According to r2SCAN, HfO₆ScTa (P3̄1c) has a volume per atom of 12.1 Å3/atom.

According to SevenNet-0 (machine-learned potential), CdMg₇S₆Se₂ (P3m1) ((0001) biaxial strain, ε = +2%) has a volume per atom of 25.1 Å3/atom.

At the HSE06 level, Al4BAs5 (I-4m2) shows a volume per atom of 20.9 Å3/atom.

According to r2SCAN, ZnAl3AsSe4 (P1) has a volume per atom of 24.0 Å3/atom.

According to MS-PBEl, Pt3Al4 (R-3m) has a volume per atom of 15.5 Å3/atom.

At the PBEsol level, LaNO₂Zr (I2₁2₁2₁) shows a volume per atom of 13.9 Å3/atom.

According to SevenNet-l3i5 (machine-learned potential), Cr₂Nb₃ (I4/mmm) has a volume per atom of 15.7 Å3/atom.

According to MACE-MPA-0 (machine-learned potential), inverse Heusler CoGeMn₂ (F4̄3m) (ε_[110] = +1.2%, uniaxial) has a volume per atom of 12.0 Å3/atom.

According to PBEsol+D3, Li₄S₆SiSn (P1) (ε_[100] = +1.5%, uniaxial) has a volume per atom of 20.1 Å3/atom.

According to PET-OMat-S (machine-learned potential), MnV₄ (I4/m) has a volume per atom of 12.8 Å3/atom.

According to PBEsol, Co₂TaW (P2₁/m) has a volume per atom of 13.3 Å3/atom.

At the MACE-MPA-0 (machine-learned potential) level, AlIr₂Ti (Fm3̄m) shows a volume per atom of 14.3 Å3/atom.

At the HSE06+D3 level, carbon dioxide (P4₂/mnm) (at a pressure of 4 GPa) shows a volume per atom of 11.8 Å3/atom. Measurements on CO2 (Pa-3) at ambient pressure find a volume of 14.82 Å³/atom (150 K, diffraction).

According to Vashishta (force field), silica (Ama2) (at a pressure of 8 GPa) has a volume per atom of 11.9 Å3/atom. As measured, SiO2 (P3221) at ambient pressure has a volume of 13.03 Å³/atom (diffraction).

According to PET-OMat-S (machine-learned potential), fergusonite lutetium niobate has a volume per atom of 12.1 Å3/atom.

According to PBEsol, Al₂As₃Ga₄P₃ (P3m1) has a volume per atom of 21.5 Å3/atom.

According to HISS, AgMgZr (P4/nmm) has a volume per atom of 20.7 Å3/atom.

According to MACE-MPA-0 (machine-learned potential), B₂CeTi₂ (I4/mmm) has a volume per atom of 14.1 Å3/atom.

According to HSE06, AlO₆Pb₂Ta (Fm3̄m) has a volume per atom of 12.0 Å3/atom.

At the PBEsol level, Hf2W7 (P-3m1) shows a volume per atom of 16.4 Å3/atom.

According to HSE06, Al₈As₄GaInP₆ (Pm) ((001) biaxial strain, ε = +1.5%) has a volume per atom of 22.3 Å3/atom.

According to PBEsol, AsBiPd₁₂Y₂ (I4/mmm) has a volume per atom of 16.3 Å3/atom.

At the PET-OMAD-S (machine-learned potential) level, KPb₃ (R3̄m) shows a volume per atom of 32.1 Å3/atom.

According to r2SCAN, O₈Sr₂V₃ (C2/m) has a volume per atom of 13.1 Å3/atom.

At the r2SCAN level, F₆RaSn (R3̄) shows a volume per atom of 15.4 Å3/atom.

At the SevenNet-l3i5 (machine-learned potential) level, Ce₂O₂S (P3̄m1) ((0001) biaxial strain, ε = +1%) shows a volume per atom of 18.6 Å3/atom.

At the MACE-MPA-0 (machine-learned potential) level, zinc-blende gallium nitride (ε_[110] = -1.6%, uniaxial) shows a volume per atom of 11.6 Å3/atom. Measurements on unstrained GaN (P63mc) find a volume of 11.52 Å³/atom (diffraction).

According to r2SCAN, Al₅As₄InP₂ (P3m1) (at a pressure of 0.5 GPa) has a volume per atom of 22.7 Å3/atom.

At the r2SCAN level, K2BaCd2S4 (C2/m) shows a volume per atom of 30.2 Å3/atom.

At the N12 level, NbCr2InB4 (Pmmm) shows a volume per atom of 10.2 Å3/atom.

According to EAM (force field), Cu₃Ni₄ (I4/mmm) has a volume per atom of 11.4 Å3/atom.

According to r2SCAN+D3(BJ), ordered GaTe₀.₅Se₀.₅ (P3̄m1) (P3̄m1 configuration, 17% heteroatomic pairs) has a volume per atom of 27.4 Å3/atom.